Formula & Symmetry & System & Theory & Remark & Volume [Å³ per atom] & lab value \\
\hline
Nb4VC2N3 & Cm & -2% biaxial strain in the (001) plane & PET-OMat-S (machine-learned potential) & - & 10.6 & - \\
BaPbHf$_2$O$_6$ & No. 123 & at a pressure of 2.5 GPa & MACE-MPA-0+D3(BJ) (machine-learned potential) & - & 14.2 & - \\
GeSc$_2$SeTe$_3$ & No. 44 & - & DFT-PBEsol & - & 26.7 & - \\
FeSi-type osmium monosilicide & No. 198 & -1% (111) biaxial strain & DFT-r2SCAN & - & 13.3 & unstrained OsSi (P213): volume = 13.22 Å³/atom (diffraction) \\
GeSiO$_4$ & No. 113 & -1% (001) biaxial strain & CHGNet 0.3.0 (machine-learned potential) & - & 8.7 & - \\
In$_6$N$_2$As$_3$Sb & No. 156 & - & DFT (LDA) & - & 23.8 & - \\
AlNbC$_2$ & No. 174 & - & DFT-PBE & - & 11.7 & - \\
Cd6S2Se3Te & P31m & +1.2% uniaxial strain along [0001] & Stillinger-Weber (force field) & - & 27.8 & - \\
Y$_3$Au$_3$Sb$_4$ & No. 220 & +2.4% (001) biaxial strain & DFT-PBEsol & - & 24.2 & unstrained Y3Au3Sb4 (I-43d): volume = 23.66 Å³/atom (diffraction) \\
α-manganese sulfide & No. 225 & -2.4% (001) biaxial strain & DFT-PBE & not the ground state & 16.0 & unstrained MnS (Fm-3m): volume = 17.82 Å³/atom (diffraction) \\
PtNi3Si4 & Pm & -0.5% biaxial strain in the (001) plane & MACE-MPA-0 (machine-learned potential) & - & 12.9 & - \\
Ge$_2$BiSbTe$_5$ & No. 160 & - & rev-vdW-DF2 & - & 31.3 & - \\
AuGaSe$_2$ & No. 156 & - & PW91 & - & 26.8 & - \\
Sr2ZrSnO6 & P4/mmm & - & DFT (LDA) & - & 13.4 & - \\
K$_2$TeBrF$_6$ & No. 225 & at a pressure of 3 GPa & DFT-r2SCAN & - & 20.8 & - \\
Ba$_3$HfTiO$_7$ & No. 107 & - & DFT-r2SCAN & - & 15.0 & - \\
Ba$_2$SnTiO$_6$ & No. 38 & - & DFT-PBE & - & 14.2 & - \\
14H-SiC & P3m1 & +0.5% biaxial strain in the (10-10) plane & CHGNet 0.3.0 (machine-learned potential) & - & 10.5 & unstrained SiC (P3m1): volume = 10.35 Å³/atom (diffraction) \\
Pd3IrPt2Ge3 & Pm & +3% biaxial strain in the (010) plane & PET-OMat-S (machine-learned potential) & - & 15.7 & - \\
In$_2$AsSb & No. 156 & at a pressure of 3 GPa & PET-OMAD-S (machine-learned potential) & - & 29.6 & - \\
MnFe$_2$Ni & No. 12 & +1% (001) biaxial strain & MEAM (force field) & - & 11.9 & - \\
Pb$_2$SnS$_3$ & No. 164 & - & DFT-PBEsol & - & 25.0 & - \\
GaAlAsSb & No. 25 & - & MACE-MPA-0 (machine-learned potential) & - & 26.5 & - \\
Al$_3$PAs$_2$ & No. 44 & - & SevenNet-0 (machine-learned potential) & - & 22.6 & - \\
barium chloride & No. 189 & - & PET-OMat-S+D3(BJ) (machine-learned potential) & - & 29.3 & BaCl2 (Fm-3m): volume = 32.95 Å³/atom (diffraction) \\
Cr$_2$Te$_2$O$_7$ & No. 74 & - & PBE+U & - & 12.8 & - \\
SrPbTi$_2$O$_6$ & No. 123 & -1.2% (001) biaxial strain & DFT-r2SCAN & - & 11.9 & - \\
gallium arsenide & - & - & DFT (LDA) & - & 22.5 & volume = 22.59 Å³/atom (diffraction) \\
tin nitride & No. 220 & - & DFT-PBEsol & - & 14.6 & - \\
SnSi4Ge5 & Imm2 & +1% biaxial strain in the (001) plane & PET-OMAD-S (machine-learned potential) & - & 22.7 & - \\
rhombohedral bismuth ferrite & - & - & SevenNet-l3i5 (machine-learned potential) & not the ground state & 12.9 & volume = 12.40 Å³/atom (10 K, diffraction) \\
LaCuSTe & No. 14 & -1.5% (010) biaxial strain & CHGNet 0.3.0 (machine-learned potential) & - & 23.7 & unstrained LaCuSTe (P21/c): volume = 23.46 Å³/atom (153 K, diffraction) \\